DFT results

When WTiO4 in Cmmm, orthorhombic is calculated with DFT-PBE, the mean density of states in a window of roughly ±0.2 eV centred on E_F is 0.595 states/eV per atom.

When TaNb2N3 in Pmn2_1, orthorhombic ((001) biaxial strain, ε = -0.8%) is calculated with DFT-PBE, the mean density of states in a window of roughly ±0.4 eV centred on E_F is 0.107 states/eV per atom, the strain energy per atom is 3.348 meV atom⁻¹ and the average in-plane normal stress (+ tensile, − compressive) is -5.884 GPa.

When GaAlAsSb in Pmm2, orthorhombic is calculated with optB88-vdW, the volume is 27 Å³ per atom.

When LuHg in Pm-3m, cubic (constrained to the LuAu lattice) is calculated with MACE-MPA-0 (machine-learned potential), the longitudinal wave velocity of the polycrystalline aggregate is 3.253 km s⁻¹, the transverse sound velocity v_t of the polycrystalline aggregate is 1.551 km s⁻¹ and the Debye characteristic temperature from elastic data is 185.2 K.

When SnSi3 in P-4m2, tetragonal is calculated with PET-OMat-S (machine-learned potential), the softest optical mode frequency at q = 0 (negative if unstable) is 97.60 cm^-1.

We ran DFT-PBEsol on CdS in P6_3mc, hexagonal ((10-10) biaxial strain, ε = +1%) and found that its electron band mass is 0.11 mₑ. In the lab, unstrained CdS (wurtzite, P63mc) shows an electron mass of 0.21 m_e (300 K).

When Rb2AgTaS4 in Fddd, orthorhombic (constrained to the Cs2AgTaS4 lattice) is calculated with DFT-r2SCAN, the calculated minimum vertical band gap is 2.830 eV.

When CuMg in Pm-3m, cubic (+1.5% shear deformation between [001] and [110]) is calculated with EAM (force field), the softest optical mode frequency at q = 0 (negative if unstable) is 251.7 cm^-1.

We ran PBE+D3(BJ) on 1T-SnSe2 (-2% strain applied along the [1-100] axis) and found that its a-axis lattice constant is 3.788 angstrom, its c-axis length is 6.058 angstrom, its D_calc is 6.028 g/cm^3, its average nearest-neighbor distance is 2.708 angstrom, its shortest bond length from Sn to its first coordination sphere is 2.708 angstrom and its distance from Sn to its farthest first-shell neighbor is 2.731 angstrom. Measurements on unstrained SnSe2 (P-3m1) find a = 3.807, c = 6.128 Å (diffraction). Measurements on unstrained SnSe2 (trigonal, P-3m1) find a density of 6.01 g/cm³.

We ran Stillinger-Weber (force field) on Hg4Zn4S3Te5 in P3m1 (+2.4% uniaxial strain along [1-100]) and found that its volume is 27 Å³ per atom.

When InAlSe3 in P6_3/mmc, hexagonal is calculated with DFT-PBEsol, the enthalpy of formation is -0.6 eV/atom.

We ran DFT-PBE on fcc Mg and found that its mean density of states in a window of roughly ±0.2 eV centred on E_F is 0.479 states/eV per atom, its average v_F is 11.44 10⁵ m/s, its G_VRH is 15.02 GPa, its polycrystalline Young's modulus (Hill) is 39.53 GPa, its c11 is 45.87 GPa and its c12 is 30.69 GPa. Experimentally, Mg (P63/mmc) has a shear modulus of 17.3 GPa (single crystal, Hill average of measured single-crystal constants). Experimentally, Mg (hcp, P63/mmc) has a Young's modulus of 45 GPa (298 K).

We ran r²SCAN+D3(BJ) on Ru3Pd2Ge2Si3 in Cmmm, orthorhombic (P = 3 GPa) and found that its volume is 13 Å³ per atom.

When Mg2PbZnTe4 in R3m, rhombohedral (constrained to the Mg2HgZnTe4 lattice) is calculated with DFT-PBE, the hole effective mass (harmonic mean over directions) is 0.823 mₑ.

We ran DFT-PBE on Sn2CSi5 in Cmm2, orthorhombic and found that its enthalpy of formation is 0.4 eV/atom.

We ran DFT-PBE on Au3Zn in Pm-3m, cubic and found that its softest optical mode frequency at q = 0 (negative if unstable) is 60.52 cm^-1.

We ran DFT-PBE on Co in Fm-3m, cubic and found that its volume is 11 Å³ per atom. In the lab, Co (Fm-3m) shows a volume of 11.17 Å³/atom (diffraction).

We ran DFT (LDA) on c-Zr3N4 in I-43d, cubic and found that its hole effective mass (harmonic mean over directions) is 0.773 mₑ.

We ran DFT-PBE on W2CuNiAl8 in P4/mmm, tetragonal and found that its mean density of states in a window of roughly ±0.4 eV centred on E_F is 0.190 states/eV per atom.

When Ba2SbNbS6 in P-3m1, trigonal is calculated with DFT-HSE06 (remark: doubtful: the step to a band edge, which was taken from another method's bands, may not hold here), the calculated minimum vertical band gap is 0.730 eV.

We ran rev-vdW-DF2 on Sn2SSe in Pmn2_1, orthorhombic ((010) biaxial strain, ε = +1.5%) and found that its hole effective mass (harmonic mean over directions) is 0.307 mₑ, its strain energy per atom is 2.735 meV atom⁻¹ and its average in-plane normal stress (+ tensile, − compressive) is 1.125 GPa.

When GaAlN2 in P3m1 (+1% biaxial strain in the (0001) plane, other dimensions held) is calculated with PW91 (remark: doubtful: it includes the strain energy of another functional's geometry), the strain energy per atom is -8.993 meV atom⁻¹.

When InAlAs2 in Pmn2_1, orthorhombic is calculated with revTPSS, the volume is 26 Å³ per atom.

We ran GLLB-SC on defect chalcopyrite ZnGa2S4 in I-4 (-0.5% uniaxial strain along [100]) and found that its hole effective mass (harmonic mean over directions) is 0.505 mₑ.